DFT results

| formula | space group | system | method | remark | result | expt. |
|---|---|---|---|---|---|---|
| InAlN2 | R-3m | (11-20) in-plane biaxial strain of +0.8% | GGA-PBEsol | - | volume 11 Å³ per atom | - |
| Ruddlesden–Popper Cs3Cd2Cl7 | - | - | HSE06 hybrid DFT | - | volume 32 Å³ per atom | - |
| NbAu | P4/mmm | - | r2SCAN meta-GGA | without LO-TO splitting | highest zone-center phonon frequency 178 cm⁻¹ | - |
| Al3NP2 | C222 | - | DFT-LDA | doubtful: it includes the strain energy of another functional's geometry | formation energy -0.8 eV per atom | - |
| PbO (lead(II) oxide) | Imm2 | - | GGA-PBEsol | - | volume 19 Å³ per atom | PbO (P4/nmm): volume = 19.84 Å³/atom (diffraction) |
| CsRbCaH4 | I4mm | +4.5% shear strain between [100] and [001] | PBE0 | - | theoretical smallest direct gap 4.940 eV | - |
| TaPt | P4/nmm | (100) in-plane biaxial strain of -1.5% | r2SCAN+D3(BJ) | - | density of states within about 0.2 eV of the Fermi level 0.434 states/eV per atom; mean Fermi velocity 5.943 10⁵ m/s; energy relative to the unstrained cell 6.192 meV/atom; mean in-plane stress, positive in tension -3.872 GPa | - |
| VW3CN3 | Pmm2 | - | r2SCAN meta-GGA | - | density of states within about 0.2 eV of the Fermi level 0.413 states/eV per atom | - |
| Cs2MnF2Cl4 | I4/mmm | - | GGA-PBEsol | - | theoretical band gap 1.3 eV | - |
| Ca2AgSb | Fm-3m | - | r2SCAN meta-GGA | - | formation energy -0.8 eV per atom | - |
| K2AlF6 | P-3m1 | - | WC | - | density of states within about 0.2 eV of the Fermi level 1.417 states/eV per atom; shear modulus (Hill average) 13.90 GPa; Young's modulus (Hill average) 36.45 GPa; elastic constant C11 62.07 GPa; elastic constant C12 24.99 GPa; elastic constant C13 22.73 GPa | - |
| Li2Sr2PSb | P-6m2 | - | r2SCAN meta-GGA | - | theoretical smallest direct gap 1.585 eV | - |
| ZnHgTe2 | P3m1 | +1.5% biaxial strain in the (11-20) plane | r2SCAN meta-GGA | - | energy relative to the unstrained cell 3.439 meV/atom; mean in-plane stress, positive in tension 1.147 GPa | - |
| B3 beryllium sulfide | - | - | QSGW | - | theoretical band gap 5.0 eV | band gap = 5.5 eV |
| ScAt3 | Cmcm | - | HSE06+D3(BJ) | - | bulk modulus 18 GPa | - |
| PtAu | Pmmn | - | RPA@r2SCAN | - | energy relative to the CuPt type structure 34.21 meV/atom | - |
| GaAl3N2As2 | P3m1 | in the GaAl3N2P2 lattice | MS1 | - | density of states within about 0.2 eV of the Fermi level 0.069 states/eV per atom | - |
| Rh4Sn3Pb5 | P-43m | +2.4% uniaxial strain along [110], other dimensions held | HSE06 hybrid DFT | - | energy relative to the unstrained cell 5.069 meV/atom; uniaxial stress, positive in tension 2.944 GPa | - |
| Si3Ge3N8 | R-3m | - | GGA-PBEsol | - | transverse speed of sound in a polycrystal 6.148 km/s; elastic Debye temperature 968.1 K | - |
| CrRe3Fe2Al2 | Fmmm | - | GGA-PBEsol | - | mean distance from Re to its 14 nearest neighbours 2.723 Å | - |
| Pb3CdTe4 | Pmmm | (001) in-plane biaxial strain of +1% | GFN1-xTB (tight binding) | - | volume 30 Å³ per atom | - |
| LuMoO4Cl | P-1 | (001) in-plane biaxial strain of +1% | DSH+SOC | - | theoretical smallest direct gap 5.642 eV | - |
| CaSn2Se3 | I4/mmm | - | rev-vdW-DF2 | - | volume 28 Å³ per atom | - |
| AgSn2P3 | Cc | - | GGA-PBEsol | - | density 4.996 g/cm³; mean distance to the nearest neighbour 2.459 Å; lattice constant a 7.069 Å; lattice constant b 12.30 Å; lattice constant c 7.091 Å; β of the conventional cell 109.1 ° | - |